Simulation summary

We ran a hybrid's calculation of manganese's light (HSE06 ΔSCF on r2SCAN+U's structure, scaled to measurement) on YMgGaO4 (Pnma, #62) (ion: Mn2+) and found that its energy of Mn²⁺'s emission is 1.62 eV.
We ran r2SCAN on Mn2CoNi (Fm-3m, #225) and found that its energy of formation is -0.3 eV/atom.
When Ca2Ta8C9 (R-3m) is calculated with revTPSS, the density is 11.50 g/cm³ and the states at Fermi level is 0.34 per eV per atom.
We ran r2SCAN+D4 on the (0001) hexagonal molybdenum ditelluride surface and found that its surface energy is 0.2 J/m2.
When Zr2(CN2)N2 (P2_1/c, #14) is calculated with r2SCAN, the volume is 12 Å³/atom.
When MgTi4C2N3 (R-3m, #166) is calculated with r2SCAN, the volume is 10 Å³/atom.
We ran r2SCAN on Ir3O7 (P2_1/c, #14) and found that its shear modulus is 90 GPa and its Young's modulus is 236 GPa.
We ran r2SCAN on Na2LaNiGa2Al19O35 (P-1) and found that its calculated band gap is 3.2 eV.